Calculated properties

r2SCAN predicts that Lu2ScAl5O12 (I41/acd) has an average volume per atom of 10 Å3/atom.

r2SCAN gives cubic perovskite BaBiO3 an average volume per atom of 17 Å3/atom. In the lab, BaBiO3 (C2/m) shows a volume of 16.51 Å³/atom (diffraction).